When orthorhombic Ta2NbWAl12 (space group Pmmm, orthorhombic) (at 5 GPa) is calculated with DFT (PBEsol), the theoretical energy band gap is 0.00 eV.

When monoclinic TiNbMo4 (space group P2/m, monoclinic) (at 1.5 GPa) is calculated with DFT (PBEsol), the theoretical energy band gap is 0.00 eV.

When half-Heusler LuNiSb (space group F-43m, cubic) is calculated with PBE0, the theoretical energy band gap is 1.05 eV.

We ran revPBE on tetragonal Hf4NbN5 (space group I4/mmm, tetragonal) (+2.4% biaxial strain in the (100) plane) and found that its theoretical energy band gap is 0.00 eV.

When trigonal Al6PAs5 (space group P3m1, trigonal) is calculated with DFT (PBE), the theoretical energy band gap is 1.63 eV.

We ran DFT-LDA on RbKS3 (space group Cmc21) and found that its theoretical energy band gap is 1.16 eV.

When trigonal Ga2AlAs3 (space group P3m1, trigonal) (-2.25% biaxial strain in the (0001) plane, other dimensions held) is calculated with PBE0@PBE, the theoretical energy band gap is 2.44 eV.

We ran r2SCAN meta-GGA on orthorhombic LiBF4 (space group Cmcm, orthorhombic) and found that its theoretical energy band gap is 9.77 eV.

When tetragonal MgZn2O3 (space group I-4m2, tetragonal) (-2.4% biaxial strain in the (001) plane) is calculated with vdW-DF-C09, the theoretical energy band gap is 1.50 eV. Experimentally, MgZn2O3 (alloy, P63mc) has a band gap of 3.99 eV (film, optical transmission).

We ran DFT (PBEsol) on orthorhombic HfNiSi2 (space group Pmn21, orthorhombic) (+1% biaxial strain in the (001) plane) and found that its theoretical energy band gap is 0.00 eV.

We ran r2SCAN+D4 on Hg4Zn4S7Se (space group P3m1) (-3% uniaxial strain along [0001]) and found that its theoretical energy band gap is 0.58 eV.

We ran HSE06@PBE on monoclinic In5Ga3Se5S3 (space group Pm, monoclinic) (+2% biaxial strain in the (001) plane) and found that its theoretical energy band gap is 0.98 eV.

We ran r2SCAN meta-GGA on In3Te2S (space group P-3m1) (+1.5% biaxial strain in the (0001) plane, other dimensions held) and found that its theoretical energy band gap is 0.00 eV.

When monoclinic Ta3NiSi4 (space group Pm, monoclinic) (-4.5% biaxial strain in the (001) plane) is calculated with WC, the theoretical energy band gap is 0.00 eV.

When monoclinic RbBSe3 (space group P21/c, monoclinic) (-0.8% biaxial strain in the (100) plane) is calculated with r2SCAN meta-GGA, the theoretical energy band gap is 1.88 eV.

We ran DFT (PBE) on tetragonal HgGaSeTe (space group P4/mmm, tetragonal) and found that its theoretical energy band gap is 0.00 eV.

We ran optB88-vdW on orthorhombic NbS2F (space group Amm2, orthorhombic) (remark: doubtful: the gap is so narrow that the bands may be crossed or inverted) and found that its theoretical energy band gap is 0.07 eV.

We ran r2SCAN meta-GGA on tetragonal SnGe2O3 (space group P4/mmm, tetragonal) and found that its theoretical energy band gap is 0.00 eV.

We ran PBEsol+D3(BJ) on trigonal Al3PAsSb (space group P3m1, trigonal) (on the lattice of Ga3PAsSb) and found that its theoretical energy band gap is 0.35 eV.

We ran HSE06 hybrid DFT on monoclinic ScGaAl2N4 (space group Pm, monoclinic) and found that its theoretical energy band gap is 4.44 eV.

When orthorhombic NbWMoSi6 (space group Fmm2, orthorhombic) (-1.2% biaxial strain in the (001) plane) is calculated with DFT (PBEsol), the theoretical energy band gap is 0.00 eV.

When tetragonal Pd3Ni4Ge4Si (space group I4mm, tetragonal) (-1% biaxial strain in the (001) plane) is calculated with r2SCAN meta-GGA, the theoretical energy band gap is 0.00 eV.

When monoclinic ordered Si1.5Ge1.5N4 (space group Pm, monoclinic) (-1.2% biaxial strain in the (001) plane) is calculated with PBE0@PBE, the theoretical energy band gap is 5.45 eV.

When Mg2Co3O5 (space group I-4m2) (at 12 GPa) is calculated with DFT (PBE), the theoretical energy band gap is 0.00 eV.

When cubic BaPbZr2O6 (space group Fm-3m, cubic) is calculated with PBE0@PBE, the theoretical energy band gap is 5.18 eV.

We ran revTPSS on rhombohedral ordered InTe0.5S0.5 (space group R-3m, rhombohedral) and found that its theoretical energy band gap is 0.00 eV.

When monoclinic Cu4In3GaO8 (space group P2/m, monoclinic) is calculated with HSE06 hybrid DFT, the theoretical energy band gap is 1.76 eV.

When trigonal NbSnS4 (space group P-3m1, trigonal) is calculated with optB88-vdW, the theoretical energy band gap is 0.00 eV.

We ran rev-vdW-DF2 on zincblende HfC (at 4 GPa) and found that its theoretical energy band gap is 0.23 eV.

We ran HSE06@PBE on orthorhombic HgSO4 (space group Pmn21, orthorhombic) and found that its theoretical energy band gap is 3.16 eV. As measured, it has a band gap of 4.13 eV (298 K, UV-Vis-NIR transmittance).

When Sc3InAl3N7 (space group I4mm) (+6.75% shear strain between [110] and [001]) is calculated with DFT (PBE), the theoretical energy band gap is 0.30 eV.

When tetragonal Sr4As2O (space group I4/mmm, tetragonal) (+3% uniaxial strain along [110]) is calculated with HSE06@PBE, the theoretical energy band gap is 1.87 eV.